Computed values

* WIr [P4/mmm, tetragonal]: PBEsol bulk resistivity at room temperature 7 μΩ cm
* CoNi2Si6 [P-3m1, trigonal]: r2SCAN bulk resistivity at room temperature 6 μΩ cm
* ZrNiSi2 [P4/nmm], on the lattice of TiNiSi2: r2SCAN bulk resistivity at room temperature 17 μΩ cm
* LuIr2 [Fd-3m]: PBEsol bulk resistivity at room temperature 74 μΩ cm
* RuIr2 [Cmcm]: r2SCAN bulk resistivity at room temperature 11 μΩ cm
* bct In: PBEsol bulk resistivity at room temperature 7 μΩ cm [lab value: resistivity = 8.37 μΩ cm (293 K, handbook value)]
* Hf2IrPtCu2Al2 [P-4m2, tetragonal]: PBEsol bulk resistivity at room temperature 95 μΩ cm
* Hf2InC MAX phase, at a pressure of 4 GPa: PBEsol bulk resistivity at room temperature 11 μΩ cm [lab value: Hf2InC (211 MAX phase, P63/mmc) at ambient pressure: resistivity = 55 μΩ cm (300 K)]
* YZrB4 [Immm, orthorhombic]: r2SCAN bulk resistivity at room temperature 9 μΩ cm
* Pt4AuCuSn2 [Amm2, orthorhombic], using the Ni4AuCuSn2 cell parameters: PBEsol bulk resistivity at room temperature 10 μΩ cm
* Y2CoGa3 [Cm, monoclinic]: PBEsol bulk resistivity at room temperature 62 μΩ cm
* HfZrMoAu [P4mm, tetragonal]: r2SCAN bulk resistivity at room temperature 26 μΩ cm
* PtAu2Zn [P4mm, tetragonal]: r2SCAN bulk resistivity at room temperature 5 μΩ cm
* AgLaCuGa2 [I-4m2], on the lattice of MgLaCuGa2: PBEsol bulk resistivity at room temperature 36 μΩ cm
* RhCu [Amm2, orthorhombic]: r2SCAN bulk resistivity at room temperature 34 μΩ cm
* Sc2N [R-3m, rhombohedral]: PBEsol bulk resistivity at room temperature 37 μΩ cm
* IrRh2 [P-3m1, trigonal]: r2SCAN bulk resistivity at room temperature 5 μΩ cm
* TaTiWMo [P4mm, tetragonal]: PBEsol bulk resistivity at room temperature 14 μΩ cm
* Ti3Rh [Cmcm, orthorhombic]: r2SCAN bulk resistivity at room temperature 44 μΩ cm
* L21 LuCu2In: PBEsol bulk resistivity at room temperature 14 μΩ cm
* Mg4Rh3Ir [R-3m]: r2SCAN bulk resistivity at room temperature 5 μΩ cm
* ZrIr2Ga [P4/mmm, tetragonal]: r2SCAN bulk resistivity at room temperature 11 μΩ cm
* ZrTa2SiC2 [P63mc]: r2SCAN bulk resistivity at room temperature 20 μΩ cm
* Ti2TaCu6 [P6/mmm, hexagonal]: r2SCAN bulk resistivity at room temperature 19 μΩ cm